{"compound": "ordered In0.125Ga0.875Te0.375Se0.625", "space_group": "P3m1", "system": "(0001) plane strained biaxially by +3%, remaining dimensions unchanged", "method": "rev-vdW-DF2", "theoretical band gap [eV]": 0.00}
{"compound": "Bi6O8Se", "space_group": "R-3", "system": "at the lattice parameters of Bi6O8S", "method": "GW (G0W0 from HSE06)", "theoretical band gap [eV]": 2.99}
{"compound": "Cu4Pd8Sc3Y", "space_group": "Immm", "system": "under uniaxial strain of +1.5% in the [001] direction, other dimensions fixed", "method": "r²SCAN", "theoretical band gap [eV]": 0.00}
{"compound": "MoRe4Ta2", "space_group": "C2/m", "method": "GGA-PBEsol", "theoretical band gap [eV]": 0.00}
{"compound": "Ag4CuPd5", "space_group": "P4/mmm", "method": "GGA-PBEsol", "theoretical band gap [eV]": 0.00}
{"compound": "CaSr2PdO5", "space_group": "Immm", "system": "on the lattice of BaSr2PdO5", "method": "GGA-PBEsol", "theoretical band gap [eV]": 0.00}
{"compound": "Mo3VB4", "space_group": "Pm", "method": "HSE", "theoretical band gap [eV]": 0.00}
{"compound": "TmCuGe", "space_group": "P63mc", "system": "+2.4% uniaxial strain along [11-20]", "method": "HSE", "theoretical band gap [eV]": 0.00}
{"compound": "PbV", "space_group": "P213", "method": "HSE", "theoretical band gap [eV]": 0.00}
{"compound": "NbBiO4", "space_group": "I41/amd", "method": "DSH", "theoretical band gap [eV]": 4.59, "lab value": "NbBiO4 (phase not stated): band gap 2.6 eV"}
{"compound": "Cd2BaLi2Ge2", "space_group": "R-3m", "method": "AM05", "theoretical band gap [eV]": 0.00}
{"compound": "Co3GaC", "space_group": "Pm-3m", "method": "PBEsol+DMFT", "theoretical band gap [eV]": 0.00}
{"compound": "Ga3Ba3Si2SbO14", "space_group": "P321", "method": "GW (G0W0 from r²SCAN)", "theoretical band gap [eV]": 6.08}
{"compound": "C6H8N2O2", "space_group": "P21/c", "system": "(001) plane strained biaxially by +2.4%, remaining dimensions unchanged", "method": "RS-DDH", "theoretical band gap [eV]": 4.55}
{"compound": "ordered Zr3Co2Si1.5Ge1.5", "space_group": "Amm2", "method": "BEEF-vdW", "theoretical band gap [eV]": 0.00}
{"compound": "C12H9NOS2", "space_group": "P21/c", "system": "at 2 GPa", "method": "HISS", "theoretical band gap [eV]": 3.65}
{"compound": "MoVHf2N2", "space_group": "Amm2", "method": "HSE", "theoretical band gap [eV]": 0.00}
{"compound": "C5H6IN3O2", "space_group": "P212121", "system": "external pressure of 2 GPa", "method": "rVV10", "theoretical band gap [eV]": 1.27, "lab value": "C5H6IN3O2 (P212121) at ambient pressure: optical gap 2.53 eV (UV-Vis transmission cutoff)"}
{"compound": "TiOF2", "space_group": "Cmmm", "system": "at the lattice parameters of NbOF2", "method": "PBEsol+DMFT", "theoretical band gap [eV]": 2.74, "lab value": "unstrained TiOF2 (cubic, Pm-3m): band gap 2.97 eV (powder, UV-Vis diffuse reflectance)"}
{"compound": "CdBa2O3", "space_group": "Pnma", "method": "HSE", "theoretical band gap [eV]": 3.25}
{"compound": "GaSiO3", "space_group": "P-31m", "system": "under +2.25% shear between [1-100] and [0001]", "method": "QSGW", "theoretical band gap [eV]": 7.32}
{"compound": "Re2HfS3Se2Te", "space_group": "Cm", "system": "-1.6% (001) biaxial strain", "method": "HSE", "theoretical band gap [eV]": 0.92}
{"compound": "Al8P5Bi3", "space_group": "Amm2", "method": "GGA-PBEsol", "remark": "doubtful: the gap is so narrow that the bands may be crossed or inverted", "theoretical band gap [eV]": 0.11}
{"compound": "Ir12PtNi", "space_group": "P-1", "method": "HSE", "theoretical band gap [eV]": 0.00}